Simulation summary

When BaLaCoO4 (I4mm) is calculated with r2SCAN, the lowest zone-center optical phonon frequency (negative if imaginary) is 96.83 cm⁻¹. When SSeSnZn (P2/m) is calculated with r2SCAN, the volume per atom is 21.5 Å³ per atom. When hexagonal close-packed Ni is calculated with PBEsol (remark: doubtful), the average vF is 1.997 10⁵ m/s. When Al4Ge3P4Si (Cm) (+2% biaxial strain in the (001) plane, other dimensions held) is calculated with DD-r2SCANH, the calculated minimum direct band gap is 1.300 eV. We ran r2SCAN on LaAgPt2Zn2 (Cccm) (remark: without LO-TO splitting) and found that its top zone-centre optical mode is 259 cm⁻¹. We ran HSE06 on Sc4AgAl3 (Pmmm) and found that its calculated band gap Eg is 0.00 eV. When Al2CaSe4 (I422) is calculated with AFQMC, the atomization energy per atom is 4.186 eV per atom. When Cs2F6PRb (Fm-3m) is calculated with SOGGA, the calculated band gap Eg is 3.80 eV. In experiments on MoP (P-6m2), the volume is 14.35 Å³/atom (diffraction). We ran PET-OMat-S (machine-learned potential) on WC-type MoP and found that its volume per atom is 14.5 Å³ per atom. Experiment gives unstrained O3RuSr (orthorhombic distorted perovskite (GdFeO3 type), Pnma) a saturation moment per atom of 0.28 μB (high-field magnetization). When tetragonal O3RuSr (I4/mcm) (+1% biaxial strain in the (110) plane, other dimensions held) is calculated with WC, the magnetic moment per atom is 0.32 μ_B/atom. We ran r2SCAN on AuBrNa2 (Fm-3m) and found that its me* is 0.28 m_e. When CaIn2O6Sn (R3) (at 12 GPa) is calculated with PET-OMat-S (machine-learned potential), the lowest zone-center optical phonon frequency (negative if imaginary) is 133.5 cm⁻¹. We ran PET-MAD-S 1.6 (machine-learned potential) on ordered ZnS0.8Te0.2 (R3m) (remark: without LO-TO splitting) and found that its top zone-centre optical mode is 336 cm⁻¹. When MgPoTeZn (Cc) is calculated with r2SCAN, the me* is 0.11 m_e. We ran RPA@r2SCAN on NbTi (Fd-3m) and found that its formation energy from the elements is 0.05 eV per atom. We ran r2SCAN on YCd5 (F-43m) and found that its ρ_calc is 7.780 g/cm^3, its mean nearest-neighbor separation is 3.067 Å, its unit-cell edge length a is 8.222 Å and its mean first-shell distance ⟨R⟩ for the Cd site is 3.123 Å. We ran PET-OMAD-S (machine-learned potential) on Cd5S3SeTe (Imm2) and found that its lowest zone-center optical phonon frequency (negative if imaginary) is 28.14 cm⁻¹, its orientation-averaged phonon thermal conductivity at 300 K is 4.287 W/m·K and its average lattice thermal conductivity of the isotopically pure crystal at 300 K is 4.353 W/m·K. We ran PBEsol on Au2PdZn2 (R-3m) (-0.5% biaxial strain in the (0001) plane) and found that its density of electronic states g(E) within roughly 0.2 eV on either side of the Fermi level is 0.213 states/eV per atom, its elastic strain energy is 0.584 meV atom⁻¹ and its mean biaxial stress (tension positive) is -1.278 GPa. When CSY2 (P6_3/mmc) is calculated with LDA, the volume per atom is 18.2 Å³ per atom. When Pb3Sn3Se2S4 (P1) is calculated with LDA, the volume per atom is 25.9 Å³ per atom. When O7Pb2SnZr (C2) is calculated with PBEsol, the volume per atom is 13.8 Å³ per atom. When Ge7Pb (R3) is calculated with GFN1-xTB (tight binding), the density of electronic states g(E) within roughly 0.2 eV on either side of the Fermi level is 0.374 states/eV per atom, the Hill shear modulus is 22.49 GPa, the Hill-averaged Young's modulus is 60.11 GPa, the C11 is 87.18 GPa, the C12 is 49.37 GPa and the C13 is 48.32 GPa. We ran GFN1-xTB (tight binding) on SnSi3 (Cm) (+1.5% biaxial strain in the (001) plane) and found that its volume per atom is 24.5 Å³ per atom. When Cl6NaRbTe (P312) is calculated with PET-MAD-S 1.6 (machine-learned potential) (remark: without LO-TO splitting), the top zone-centre optical mode is 275 cm⁻¹.